rhombohedral Li5NCl2 (#166) by r²SCAN+D4 → V/N 13 Å³/atom
MoNi5Al6 (P4/mmm) by DFT-r2SCAN → V/N 12 Å³/atom
chalcostibite CuSbS2 (Pnma) by DFT-r2SCAN → V/N 21 Å³/atom [measured: volume 20.70 Å³/atom (diffraction)]
tetragonal La3Cu4P4O2 (#139) by DFT-r2SCAN → V/N 17 Å³/atom